First-principles data

Q: What does DFT-r2SCAN give for Zr2TiGeO8 (space group Cm) (+2% biaxial strain in the (100) plane)?
A: The longest distance from Ti to its first shell of neighbours is 2.433 Å and the strain normal to the (100) plane is -1.839 %.

Task: estimate the DFT-PBEsol result for LiBiTi2O6 (space group R3) (-1% biaxial strain in the (0001) plane) (remark: doubtful).
Answer: hole mass (harmonic mean over directions) 1.916 m_e

Q: What does DFT-PBE give for Na2IrO3 (space group C2/m) (-3% biaxial strain in the (001) plane)?
A: The density of states within about 0.4 eV of the Fermi level is 0.479 states/eV per atom, the spin polarisation near the Fermi level is -45.95 %, the largest spin moment on one atom is 0.625 μB, the energy relative to the unstrained cell is 14.63 meV/atom and the mean in-plane stress, positive in tension is -6.116 GPa.
As measured, unstrained Na2IrO3 (C2/m) has an ordered moment of 0.22 μB (single crystal, for Ir, single-crystal neutron diffraction).

Q: What does DFT-PBEsol give for W2MoSi6 (space group C222) (-0.5% biaxial strain in the (010) plane)?
A: The lattice constant a is 4.553 Å, the lattice constant b is 7.954 Å, the lattice constant c is 6.560 Å, the density is 8.836 g/cm³, the mean distance to the nearest neighbour is 2.544 Å and the shortest distance from Mo to its first shell of neighbours is 2.552 Å.

Q: What does GW (G₀W₀@PBE) give for ordered In0.5GaAl0.5O3 (space group R3)?
A: The computed smallest direct gap is 4.144 eV.

Task: estimate the DFT-PBEsol result for Pt (space group Fm-3m).
Answer: bulk modulus 290 GPa
Experimentally, it has a bulk modulus of 278.3 GPa (298 K, isothermal).

Task: estimate the DFT-PBEsol result for TiCoPtAl (space group Pmmm).
Answer: volume 13.5 Å³ per atom

Q: What does PET-MAD-S 1.6 (machine-learned potential) give for Hf4Zr3C3N4 (space group I4mm) (+2% uniaxial strain along [100])?
A: The volume is 12.3 Å³ per atom.

Task: estimate the GLLB-SC result for ordered Mg0.5Zn0.5O (space group P3m1) (-1.6% uniaxial strain along [11-20]).
Answer: computed band gap 3.83 eV
As measured, Mg0.5Zn0.5O (alloy) has a band gap of 4.5 eV (film).

Q: What does WC give for ordered Ta0.5Nb0.5P (space group P3m1) (remark: doubtful)?
A: The density of states within about 0.2 eV of the Fermi level is 0.418 states/eV per atom.

Task: estimate the optB88-vdW result for NaZn2Ga2 (space group I4/mmm) (remark: doubtful: it includes the strain energy of another functional's geometry).
Answer: formation energy -0.03 eV per atom

Q: What does PBE+D3(BJ) give for Zn3Bi2S2Cl8 (space group C2/m) (-1.5% biaxial strain in the (001) plane)?
A: The energy relative to the unstrained cell is 3.004 meV/atom and the mean in-plane stress, positive in tension is -1.101 GPa.

Task: estimate the r2SCAN+rVV10 result for wurtzite InSb.
Answer: shear modulus (Hill average) 21.83 GPa, Young's modulus (Hill average) 56.40 GPa, elastic constant C11 77.77 GPa, elastic constant C12 33.41 GPa, elastic constant C13 23.33 GPa and elastic constant C33 91.11 GPa
In experiments on InSb (F-43m), the shear modulus is 22.1 GPa (isotropic average of measured elastic constants). In experiments on InSb (zincblende, F-43m), the Young's modulus is 61.9 GPa (isotropic polycrystal average).

Q: What does DFT-PBE give for Ga8P3As2Sb3 (space group Pm) (-1.2% biaxial strain in the (100) plane)?
A: The longest distance from Sb to its first shell of neighbours is 2.656 Å and the strain normal to the (100) plane is 0.527 %.

Task: estimate the PBE+U result for LiNi2BiO4 (space group C2/m).
Answer: magnetic moment 0.25 μB per atom

Q: What does PET-OMat-S (machine-learned potential) give for SrF2 (space group Pnma) (+3.6% shear strain between [001] and [010])?
A: The energy relative to the unstrained cell is 0.340 meV/atom and the shear stress is 0.209 GPa.

Task: estimate the PET-OMat-S (machine-learned potential) result for spinel ZnAl2S4.
Answer: formation energy -1.02 eV per atom

Q: What does PET-OMat-S (machine-learned potential) give for Nb3Co2NiSi3 (space group P3m1)?
A: The bulk modulus is 164 GPa.

Q: What does DFT-PBEsol give for CsSrCl3 (space group Cmcm) (+0.75% biaxial strain in the (100) plane)?
A: The longest distance from Cl to its first shell of neighbours is 2.891 Å and the strain normal to the (100) plane is -0.466 %.

Task: estimate the DFT-r2SCAN result for B2 TiRu.
Answer: elastic constant C44 93.38 GPa, Poisson's ratio (Hill average) 0.280, longitudinal speed of sound in a polycrystal 6.747 km/s, transverse speed of sound in a polycrystal 3.728 km/s and elastic Debye temperature 507.5 K

Task: estimate the DFT-r2SCAN result for YAu2Cd (space group Fm-3m).
Answer: density 11.88 g/cm³, mean distance to the nearest neighbour 3.001 Å, lattice constant a 6.931 Å and mean distance from the Cd site to its 8 nearest neighbours 3.001 Å

Task: estimate the PET-OMAD-S (machine-learned potential) result for La2Ag4ZnAl (space group R-3m) (remark: without LO-TO splitting).
Answer: highest zone-center phonon 241 cm⁻¹

Q: What does SevenNet-l3i5 (machine-learned potential) give for CoAu2CuSn4 (space group P2/m) (+1.5% uniaxial strain along [001])?
A: The volume is 20.7 Å³ per atom.

Q: What does DFT-r2SCAN give for ordered In0.5Ga0.5Se0.5Te0.5 (space group Ima2) (-2.4% biaxial strain in the (001) plane)?
A: The longest distance from Te to its first shell of neighbours is 2.819 Å and the strain normal to the (001) plane is 3.030 %.

Task: estimate the DFT-PBEsol result for Ge2Si (space group Cmcm).
Answer: bulk modulus 72 GPa

Task: estimate the DFT-PBEsol result for ZrGe (space group Cmcm) (remark: doubtful: it includes the strain energy of another functional's geometry).
Answer: formation energy -0.88 eV per atom

Task: estimate the DFT-r2SCAN result for SnReS3Se (space group P3m1).
Answer: computed band gap 0.00 eV

Task: estimate the DFT-PBEsol result for LiC (space group Immm) (-0.75% biaxial strain in the (100) plane).
Answer: volume 11.2 Å³ per atom
As measured, unstrained LiC (Immm) has a volume of 11.99 Å³/atom (diffraction).

Task: estimate the DFT (LDA) result for ordered W0.5Mo0.5S2 (space group P-6m2) (+4.5% biaxial strain in the (0001) plane).
Answer: energy relative to the unstrained cell 59.74 meV/atom and mean in-plane stress, positive in tension 11.84 GPa

Q: What does DFT-PBEsol give for ordered In0.5Ga0.25Al0.25As (space group I-4)?
A: The volume is 25.3 Å³ per atom.

Q: What does PET-OMat-S (machine-learned potential) give for Li2RhGa (space group F-43m) (+3% biaxial strain in the (001) plane)?
A: The energy relative to the unstrained cell is 6.292 meV/atom and the mean in-plane stress, positive in tension is 2.574 GPa.

Q: What does PET-OMat-S (machine-learned potential) give for LuIn2Bi2As (space group P-6m2) (at 1 GPa)?
A: The volume is 36.4 Å³ per atom.